We ran PBEsol on MnFeNi2 (P4/mmm) and found that its magnetic moment per atom is 1.90 Bohr magnetons per atom. When the (100) facet of AlVLi2O4 (#59) (film thickness 8.1 Å) is calculated with r2SCAN+D3(BJ), the magnetic moment per atom is 0.25 Bohr magnetons per atom. When a film with its surfaces parallel to the (0001) planes of Gd2O3 (thickness ≈ 12 Å) is calculated with WC, the magnetic moment per atom is 2.80 Bohr magnetons per atom. In the lab, Ni0.5Pt0.5 (alloy, Fm-3m) shows a saturation moment per atom of 0.22 μB (average moment per atom). We ran PBE on L10 PtNi and found that its magnetic moment per atom is 0.51 Bohr magnetons per atom. We ran optB88-vdW on a 2D slab of O1-CoO2 (1-layer) and found that its magnetic moment per atom is 0.34 Bohr magnetons per atom. We ran HSEsol on GeCr2SiTe6 (#146) and found that its magnetic moment per atom is 0.60 Bohr magnetons per atom. We ran PBEsol on a (100) film of NaFeAs (about 14 Å thick (on the ordered crystal's own axes), with Pb for the outermost As) (remark: doubtful: the cells may be in different spin or electronic states, so their differences needn't come from the stated change) and found that its magnetic moment per atom is 0.28 Bohr magnetons per atom. When the (11-20) facet of NiAs-type CrSb (film thickness 5.9 Å) is calculated with PBE, the magnetic moment per atom is 1.52 Bohr magnetons per atom. We ran PW91 on Sn3Mn6YSiGe2 (#187) and found that its magnetic moment per atom is 0.92 Bohr magnetons per atom. When TiNbO4 (I-4m2) is calculated with PBE, the magnetic moment per atom is 0.11 Bohr magnetons per atom. When the (001) facet of CoFe4 (#139) (film thickness 14.1 Å) is calculated with WC, the magnetic moment per atom is 2.37 Bohr magnetons per atom. When the (110) surface of Heusler MnCo2Si (Fm-3m) (3.9 Å film) is calculated with PBEsol, the magnetic moment per atom is 1.12 Bohr magnetons per atom. We ran BLYP on the (110) facet of NiCo2FeB2 (#42) (film thickness 5.4 Å) and found that its magnetic moment per atom is 0.77 Bohr magnetons per atom. When the (100) facet of CoRuSi2 (#4) (film thickness 9.1 Å) is calculated with optB88-vdW, the magnetic moment per atom is 0.00 Bohr magnetons per atom. When Co3Cu2 (Immm) is calculated with r2SCAN, the magnetic moment per atom is 1.10 Bohr magnetons per atom. When the (110) surface of VFe (Pm-3m) (12.0 Å film) is calculated with r2SCAN+rVV10 (remark: doubtful), the magnetic moment per atom is 0.28 Bohr magnetons per atom. When the (110) facet of tetrataenite (FeNi) (film thickness 10.5 Å) is calculated with PBE, the magnetic moment per atom is 1.70 Bohr magnetons per atom. We ran vdW-DF-cx on IrTiBr6 (#15) and found that its magnetic moment per atom is 0.12 Bohr magnetons per atom. We ran PBE on NiPd (#166) and found that its magnetic moment per atom is 0.52 Bohr magnetons per atom. We ran r2SCAN on a film with its surfaces parallel to the (001) planes of Cu2Co (thickness ≈ 11 Å) and found that its magnetic moment per atom is 0.60 Bohr magnetons per atom. We ran PBE on CrCTe (#31) and found that its magnetic moment per atom is 0.73 Bohr magnetons per atom. When a 2D slab of CdCl2-type CoCl2 (#166) (3L) is calculated with MS2, the magnetic moment per atom is 1.00 Bohr magnetons per atom. When a 2D slab of MnPS3 (#12) (1-layer) is calculated with rVV10 (remark: not the ground state), the magnetic moment per atom is 1.00 Bohr magnetons per atom. When a 2D slab of CdCl2-type NiI2 (3L) is calculated with rev-vdW-DF2 (remark: not the ground state), the magnetic moment per atom is 0.66 Bohr magnetons per atom.